Simulation summary

## Cd2SbCl [R3m]
PBE+D3(BJ) results
elastic stiffness constant C13: 15.50 GPa
elastic stiffness constant C33: 25.27 GPa
elastic stiffness constant C44: 4.81 GPa

## PbTiO2Se [P4mm]
DFT-PBEsol results
elastic stiffness constant C13: 74.11 GPa
elastic stiffness constant C33: 104.0 GPa
elastic stiffness constant C44: 21.83 GPa
Poisson's ratio (Voigt–Reuss–Hill average): 0.340
longitudinal wave speed c_L in a polycrystal: 4.605 km s⁻¹
transverse acoustic velocity v_T in polycrystalline form: 2.269 km s⁻¹

## ordered GaTe0.5Se0.5 [P3m1]
PBE+D3(BJ) results
elastic stiffness constant C13: 12.29 GPa
elastic stiffness constant C33: 34.82 GPa
elastic stiffness constant C44: 11.89 GPa

## NaLiNb2O4 [P-3m1]
DFT-PBE results
elastic stiffness constant C13: 44.46 GPa
elastic stiffness constant C33: 248.0 GPa
elastic stiffness constant C44: 61.04 GPa
Poisson's ratio (Voigt–Reuss–Hill average): 0.233
longitudinal wave speed c_L in a polycrystal: 7.131 km s⁻¹
transverse acoustic velocity v_T in polycrystalline form: 4.207 km s⁻¹

## ZrTaN2 [P-3m1]
DFT-PBEsol results
elastic stiffness constant C13: 160.7 GPa
elastic stiffness constant C33: 658.8 GPa
elastic stiffness constant C44: 194.2 GPa
direction-averaged ω_p: 5.363 eV
Drude plasma frequency for light polarized in the basal plane: 5.907 eV
c-axis unscreened plasma energy: 4.064 eV

## bct Sn [I4/mmm]
DFT-r2SCAN results
elastic stiffness constant C13: 48.44 GPa
elastic stiffness constant C33: 79.52 GPa
elastic stiffness constant C44: 6.59 GPa
Poisson's ratio (Voigt–Reuss–Hill average): 0.400
longitudinal wave speed c_L in a polycrystal: 3.009 km s⁻¹
transverse acoustic velocity v_T in polycrystalline form: 1.228 km s⁻¹
expt.: Sn (I41/amd): transverse speed of sound = 1.67 km/s (298 K); Sn (phase not stated): longitudinal speed of sound = 3.32 km/s (bulk (plate) velocity); Sn (tetragonal, I41/amd): Poisson's ratio = 0.33 (298 K)

## LiSbSe2 [R-3m]
DFT-PBEsol results
elastic stiffness constant C13: 25.01 GPa
elastic stiffness constant C33: 61.48 GPa
elastic stiffness constant C44: 24.23 GPa
Poisson's ratio (Voigt–Reuss–Hill average): 0.246
longitudinal wave speed c_L in a polycrystal: 3.842 km s⁻¹
transverse acoustic velocity v_T in polycrystalline form: 2.228 km s⁻¹

## MgCdZnO3 [P3m1]
revPBE results
elastic stiffness constant C13: 76.06 GPa
elastic stiffness constant C33: 204.0 GPa
elastic stiffness constant C44: 22.84 GPa

## Ga3Al2InN6 [P31m]
DFT-PBEsol results
elastic stiffness constant C13: 97.02 GPa
elastic stiffness constant C33: 349.4 GPa
elastic stiffness constant C44: 87.15 GPa
Poisson's ratio (Voigt–Reuss–Hill average): 0.269
Vickers hardness H_V from an empirical formula: 15.13 GPa
longitudinal wave speed c_L in a polycrystal: 7.590 km s⁻¹

## TiVC2 [P4/mmm]
DFT-PBE results
elastic stiffness constant C13: 121.2 GPa
elastic stiffness constant C33: 600.1 GPa
elastic stiffness constant C44: 185.3 GPa
direction-averaged ω_p: 4.916 eV
Drude plasma frequency for light polarized in the basal plane: 4.613 eV
c-axis unscreened plasma energy: 5.473 eV

## α-SnO
DFT (LDA) results
elastic stiffness constant C13: 15.86 GPa
elastic stiffness constant C33: 42.54 GPa
elastic stiffness constant C44: 28.44 GPa
Poisson's ratio (Voigt–Reuss–Hill average): 0.235

## LiAlSe2 [R3m]
PBE+D3(BJ) results
elastic stiffness constant C13: 20.55 GPa
elastic stiffness constant C33: 59.25 GPa
elastic stiffness constant C44: 12.14 GPa

## MgSiO3 [R32]
DFT-PBEsol results
elastic stiffness constant C13: 107.7 GPa
elastic stiffness constant C33: 457.9 GPa
elastic stiffness constant C44: 129.7 GPa
Poisson's ratio (Voigt–Reuss–Hill average): 0.251
longitudinal wave speed c_L in a polycrystal: 10.07 km s⁻¹
transverse acoustic velocity v_T in polycrystalline form: 5.811 km s⁻¹
expt.: MgSiO3 (Pnma): transverse speed of sound = 6.56 km/s (isotropic average of Brillouin elastic constants); MgSiO3 (enstatite, Pbca): Poisson's ratio = 0.22; MgSiO3 (perovskite, Pnma): longitudinal speed of sound = 10.94 km/s (298 K)

## MgZn2Se3 [P3m1]
DFT-PBEsol results
elastic stiffness constant C13: 36.66 GPa
elastic stiffness constant C33: 102.8 GPa
elastic stiffness constant C44: 17.72 GPa
Poisson's ratio (Voigt–Reuss–Hill average): 0.331
longitudinal wave speed c_L in a polycrystal: 4.368 km s⁻¹
transverse acoustic velocity v_T in polycrystalline form: 2.196 km s⁻¹

## ordered In0.5Ga0.5S [P-6m2]
PBE+D3(BJ) results
elastic stiffness constant C13: 12.17 GPa
elastic stiffness constant C33: 40.15 GPa
elastic stiffness constant C44: 9.82 GPa

## ordered ZnSe0.5Te0.5 [P3m1]
DFT (LDA) results
elastic stiffness constant C13: 35.05 GPa
elastic stiffness constant C33: 121.0 GPa
elastic stiffness constant C44: 22.58 GPa

## B3BiAsSb [P3m1]
DFT-PBE results
elastic stiffness constant C13: 28.08 GPa
elastic stiffness constant C33: 228.9 GPa
elastic stiffness constant C44: 74.16 GPa
Poisson's ratio (Voigt–Reuss–Hill average): 0.161
longitudinal wave speed c_L in a polycrystal: 5.466 km s⁻¹
transverse acoustic velocity v_T in polycrystalline form: 3.475 km s⁻¹

## AgO [P42/mmc]
RPBE results
elastic stiffness constant C13: 77.67 GPa
elastic stiffness constant C33: 173.7 GPa
elastic stiffness constant C44: 7.44 GPa
Poisson's ratio (Voigt–Reuss–Hill average): 0.438
longitudinal wave speed c_L in a polycrystal: 3.975 km s⁻¹
transverse acoustic velocity v_T in polycrystalline form: 1.318 km s⁻¹

## Ga2AlAs3 [P3m1]
DFT-PBEsol results
elastic stiffness constant C13: 34.53 GPa
elastic stiffness constant C33: 142.5 GPa
elastic stiffness constant C44: 36.88 GPa

## BaAlSn [P-6m2]
DFT-PBEsol results
elastic stiffness constant C13: 19.93 GPa
elastic stiffness constant C33: 54.74 GPa
elastic stiffness constant C44: 31.04 GPa
Poisson's ratio (Voigt–Reuss–Hill average): 0.206
longitudinal wave speed c_L in a polycrystal: 4.026 km s⁻¹
transverse acoustic velocity v_T in polycrystalline form: 2.449 km s⁻¹

## MoSeTe [P6_3mc]
rev-vdW-DF2 results
elastic stiffness constant C13: 12.95 GPa
elastic stiffness constant C33: 52.12 GPa
elastic stiffness constant C44: 19.21 GPa
Poisson's ratio (Voigt–Reuss–Hill average): 0.206

## ordered Mg0.5Cd0.25Zn0.25O [P4mm]
DFT-PBEsol results
elastic stiffness constant C13: 119.5 GPa
elastic stiffness constant C33: 202.8 GPa
elastic stiffness constant C44: 76.49 GPa

## Pb2CdS3 [P-3m1]
DFT-PBE results
elastic stiffness constant C13: 43.89 GPa
elastic stiffness constant C33: 87.64 GPa
elastic stiffness constant C44: 26.15 GPa
Poisson's ratio (Voigt–Reuss–Hill average): 0.331
longitudinal wave speed c_L in a polycrystal: 3.571 km s⁻¹
transverse acoustic velocity v_T in polycrystalline form: 1.795 km s⁻¹

## YSi2TaO8 [I-4m2]
DFT-PBE results
elastic stiffness constant C13: 129.4 GPa
elastic stiffness constant C33: 460.4 GPa
elastic stiffness constant C44: 90.19 GPa
Poisson's ratio (Voigt–Reuss–Hill average): 0.295
longitudinal wave speed c_L in a polycrystal: 7.652 km s⁻¹
transverse acoustic velocity v_T in polycrystalline form: 4.123 km s⁻¹